First-principles data

Task: estimate the r²SCAN result for Zn4Pd4NiCa (space group P4/m, No. 83).
Answer: theoretical density 8.84 g/cm³, E_compound − E_competing phases 94 meV/atom, cohesive energy E_c 3.38 eV/atom and electronic DOS g(E_F) 0.25 per eV per atom

Q: What does r2SCAN+rVV10 give for SrBaO2 (space group R-3m, No. 166)?
A: The theoretical density is 5.64 g/cm³, the E_compound − E_competing phases is 22 meV/atom and the cohesive energy E_c is 5.38 eV/atom.

Task: estimate the r²SCAN result for W6Ti7O30 (space group P3, No. 143).
Answer: formation energy -2.72 eV/atom

Q: What does r²SCAN give for NiPrSb2 (space group P4/nmm, No. 129)?
A: The theoretical density is 7.67 g/cm³, the E_compound − E_competing phases is 44 meV/atom and the electronic DOS g(E_F) is 0.59 per eV per atom.

Task: estimate the r²SCAN result for IrFe3 (space group Fm-3m, No. 225).
Answer: total magnetic moment per atom 2.40 μB per atom

Task: estimate the HSE result for CsTlMgSnO4 (space group P21).
Answer: total magnetic moment per atom 0.00 μB per atom

Q: What does r2SCANh give for MgAg15SiP15N32 (space group P1, No. 1)?
A: The theoretical density is 6.12 g/cm³ and the E_compound − E_competing phases is 137 meV/atom.

Task: estimate the r2SCAN+rVV10 result for In2Se7 (space group P212121).
Answer: E_exf 19.7 meV/Å²

Task: estimate the r2SCAN+rVV10 result for the (001) face of SnInF7 (space group P21, No. 4).
Answer: ionization energy 10.78 eV

Task: estimate the HSE06 with spin-orbit coupling result for Cu2Li2SiTe3Se (space group Pnma, No. 62).
Answer: ΔE_g (smallest vertical gap minus band gap, HSE06 with SOC) 0.24 eV and spin–orbit lowering of the HSE06 gap E_g 0.17 eV

Q: What does r2SCAN+rVV10 give for the (100) surface of Al3AsS3 (space group Cmc21)?
A: The surface energy γ is 0.76 J m⁻².

Task: estimate the HSE result for CaFe2O4-type La2BaO4.
Answer: calculated direct gap E_g^dir 4.66 eV, calculated energy gap including spin-orbit interaction 4.53 eV, theoretical density 6.36 g/cm³ and E_compound − E_competing phases 3 meV/atom

Q: What does HSEsol give for TlMg5Cd3Se9 (space group P1)?
A: The formation energy is -1.02 eV/atom.

Task: estimate the r²SCAN result for WNb2Bi2KCsO12 (space group C2, No. 5).
Answer: ⟨γ⟩_Wulff 0.34 J m⁻², dominant facet family's share of the equilibrium crystal shape (ECS) area 49 % and flatness of the equilibrium crystal habit 2.2

Q: What does r²SCAN give for Hf5N6 (space group C2/m)?
A: The bulk modulus K is 235 GPa.

Task: estimate the r²SCAN result for the (0001) face of PdBa2Si (space group R3m, No. 160).
Answer: surface energy γ 0.22 J m⁻²

Task: estimate the r²SCAN result for the (010) surface of CdSc4Hf(AsO4)6 (space group Cm).
Answer: surface energy γ 0.66 J m⁻²

Task: estimate the r2SCAN+rVV10 result for the point defect v_Ag⁰ in BiAg6SbS8 (space group P-42m, No. 111) (Ag-rich conditions).
Answer: formation energy E_f -0.18 eV

Q: What does r2SCANh give for Ag24CAs7HS31 (space group Cm, No. 8)?
A: The volume per atom is 22.3 Å3/atom.

Task: estimate the HSE result for SnBaO3 (space group R-3, No. 148).
Answer: calculated direct gap E_g^dir 4.81 eV and calculated energy gap including spin-orbit interaction 4.40 eV
Experiment gives SnBaO3 (Pm-3m) a smallest direct gap of 3.5 eV (single crystal, onset of direct absorption, approximate, ellipsometry). Experiment gives SnBaO3 (perovskite, Pm-3m) a band gap of 3.1 eV.

Q: What does r2SCAN+rVV10 give for the (001) face of HgBaSe2 (space group I4/mcm, No. 140)?
A: The surface energy γ is 0.47 J m⁻².

Task: estimate the r²SCAN result for the (310) face of A15 Nb3Ge (space group Pm-3n, No. 223).
Answer: surface energy γ 2.16 J m⁻²

Q: What does r²SCAN give for KRbO (space group Pnma, No. 62)?
A: The total magnetic moment per atom is 0.00 μB per atom.

Task: estimate the HSE result for Tm2Ca3Ge3O12 (space group Ia-3d, No. 230) (remark: 4f levels left out).
Answer: calculated band gap 5.28 eV

Task: estimate the r2SCAN+U result for NiPrO3 (space group Pnma, No. 62).
Answer: volume per atom 11.3 Å3/atom
Experiment gives it a volume of 11.09 Å³/atom (diffraction).

Q: What does HSE give for AlSr3N3 (space group P21/c, No. 14)?
A: The calculated direct gap E_g^dir is 3.08 eV and the calculated energy gap including spin-orbit interaction is 2.92 eV.

Q: What does r²SCAN give for GaPt3Ca2 (space group R-3m, No. 166)?
A: The bulk modulus K is 127 GPa.

Q: What does band alignment in G0W0 (on r2SCAN's bands) give for the (0001) face of Ba2Na2O3 (space group R-3m, No. 166) (remark: about 0.6 eV more on a face of like energy)?
A: The G0W0 ionization potential of the most stable surface is 3.94 eV and the G0W0 electron affinity is -0.81 eV.

Q: What does HSE give for GaCuTeS (space group Cc, No. 9)?
A: The calculated band gap is 1.65 eV.

Q: What does r²SCAN give for SeO2 (space group Ama2)?
A: The theoretical density is 4.16 g/cm³, the E_compound − E_competing phases is 11 meV/atom and the cohesive energy E_c is 3.43 eV/atom.
Experimentally, SeO2 (selenolite, tetragonal, P42/mbc) has a density of 4.161 g/cm³ (299 K, X-ray diffraction).

Q: What does r2SCAN+rVV10 give for Hf24CsSb20Te8 (space group P-6m2, No. 187)?
A: The ⟨γ⟩_Wulff is 0.34 J m⁻², the dominant facet family's share of the equilibrium crystal shape (ECS) area is 76 %, the flatness of the equilibrium crystal habit is 5.97, the degree of elongation of the equilibrium particle shape is 1, the Wulff crystal sphericity is 0.56 and the energy of formation of a 5 nm nanocrystal is -0.570 eV/atom.

Task: estimate the r²SCAN result for the point defect v_N⁰ in Sr21B6N20 (space group P2, No. 3).
Answer: change in net magnetic moment per vacancy 1 μB